Calculated properties

Within OFR2, Sn₂CdS₃ in I4/mmm, No. 139 (I4mm order) is found to have a computed band gap of 0.00 eV.
Cr2TaMoC4 in Pmm2 (+1.5% uniaxial strain along [010]) was studied in MACE-MPA-0 (machine-learned potential), where its cell volume per atom equals 9.8 A^3/atom.
Within PET-OMat-S (machine-learned potential), TiNb₂PtCu₆ in P4mm, No. 99 (remark: without LO-TO splitting) is found to have an ω_max(Γ) of 248 cm⁻¹.
Within PET-OMat-S (machine-learned potential), HfGeO₄ in Pmmn, No. 59 is found to have a lowest zone-center optical phonon frequency (negative if imaginary) of -98.62 cm⁻¹.
Within PET-OMat-S (machine-learned potential), Cu₇Ge in Fm3̄m, No. 225 is found to have an arithmetic mean of the Voigt and Reuss shear moduli of 41.07 GPa, a Young's modulus (Voigt–Reuss–Hill average) of 110.9 GPa, an elastic constant C11 of 153.4 GPa, an elastic constant C12 of 109.1 GPa, an elastic constant C44 of 62.06 GPa and a Poisson's ratio from the Hill-averaged bulk and shear moduli of 0.351.
NaGeP in R3m, No. 160 was studied in r²SCAN, where its lattice parameter a equals 3.636 Å, its c-axis length equals 17.01 Å, its ρ_calc equals 3.238 g cm⁻³ and its average nearest-neighbor distance equals 2.603 Å.
Within PET-OMat-S (machine-learned potential), Cs₂NaVI₆ in P3̄m1, No. 164 is found to have a cell volume per atom of 46.6 A^3/atom.
Within rVV10, Pb₄Cd₂O₄BrCl₃ in P1, No. 1 (+1.5% biaxial strain in the (010) plane) is found to have a me* of 0.50 m_e.
Within MS2, BaGeBr₆ in Fm3̄m, No. 225 (remark: doubtful: it includes the strain energy of another functional's geometry) is found to have a formation energy per atom of -1.08 eV per atom.
Within r²SCAN, CuAu-ordered CuInS₂ in P4̄m2, No. 115 is found to have a formation energy per atom of -0.65 eV per atom. In the lab, CuInS2 (I-42d) shows a formation enthalpy of -221.7 kJ/mol.
CoFe in R3̄m, No. 166 was studied in RPA@PBEsol (remark: doubtful: it includes the strain energy of another functional's geometry), where its formation energy per atom equals 0.08 eV per atom.
CsMnC₃N₃ in Fm3̄m, No. 225 (-0.75% uniaxial strain along [111]) was studied in PET-OMat-S (machine-learned potential), where its cell volume per atom equals 16.1 A^3/atom.
V₄ZrS₁₀ in P3̄m1, No. 164 (-3% biaxial strain in the (0001) plane) was studied in LDA, where its magnetic moment equals 0.00 Bohr magnetons per atom.
AuRhO₂ in R3̄m, No. 166 (+5.4% shear strain between [1-100] and [0001]) was studied in SCAN0, where its optical absorption threshold at 10 per micron equals 3.458 eV, its reflectance (589 nm) equals 25.90 %, its refractive index at 589 nm equals 3.073, its absorption index k at 589 nm equals 0.000, its refractive index at 193 nm equals 2.365 and its absorption index k at 193 nm equals 2.269.
Within HSE06, Co₂NiAl in P4/mmm, No. 123 is found to have a density of states within about 0.2 eV of the Fermi energy of 0.268 states/eV per atom, a near-EF spin polarization of 10.15 % and a maximum site-projected spin moment of 1.979 Bohr magnetons.
Within r²SCAN, Sc₄CoRu₃C₈ in I4̄2m, No. 121 is found to have a lattice parameter a of 4.943 Å, a c-axis length of 14.70 Å, a ρ_calc of 5.900 g cm⁻³, an average nearest-neighbor distance of 1.772 Å, a shortest bond length from Ru to its first coordination sphere of 2.116 Å and a first-shell Ru bond distance (max.) of 2.209 Å.